DFT results

Calculations on Hf6RuRh (I4/mmm) with HSE yield a formation energy from the elements of -0.4 eV/atom.
Calculations on Ga2Se2Te (I41md) (biaxial ε∥ = +1%, (100) plane) with HSE yield a c-axis length of 10.99 angstrom, a crystal density of 4.724 g/cm3, an average distance from each atom to its closest neighbor of 2.462 angstrom, a distance from gallium to the closest atom in its first coordination shell of 2.435 angstrom, a distance from Ga to its farthest first-shell neighbor of 2.572 angstrom and a strain component in the direction normal to (100) of -0.332 %. In experiments on unstrained Ga2Se2Te (I41md), a = 7.261, c = 10.72 Å (diffraction).